compound  space group  functional  volume per atom [Å3/atom]  measured
LiAuI2  P4222  r²SCAN+rVV10  33  -
C3O3N3Cl3  R-3c  r²SCAN+D4  17  -
RbCdF3  P4/mbm  r²SCAN+rVV10  17  -
ZnAlPSe  Pmc2_1  DFT-HSE06  22  -
Rb2Au2P2Se6  C2/m  r²SCAN+rVV10  28  -
Cs2SnF6  P-3m1  HSEsol  19  -
LiCaSb  Pnma  DFT-PBE  25  -
YbPt  Pm-3m  DFT-r2SCAN  20  YbPt (Pnma): volume = 20.63 Å³/atom (diffraction)